CuMn3 (Pmmn) by GGA-PBEsol (remark: doubtful) → mean density of states in a window of roughly ±0.4 eV centred on EF 1.121 states/eV per atom, near-EF spin polarization 6.76 %, largest on-site spin moment 1.202 Bohr magnetons
ordered Hf0.5Ti0.5Br3 (P-31m) by GGA-PBEsol (remark: doubtful: the k-mesh, or the interpolation on it, may be too coarse) → net magnetic moment μ 0.07 μ_B/atom
V3Mg2O8 (C2/m), -3% biaxial strain in the (001) plane by HSE → longest center-to-vertex distance in the V coordination polyhedron 2.080 Å, εzz (z normal to the (001) plane) 3.430 %
sudburyite (PdSb) (P63/mmc) by WC → volume 20.3 Å³ per atom [expt.: volume 20.10 Å³/atom (diffraction)]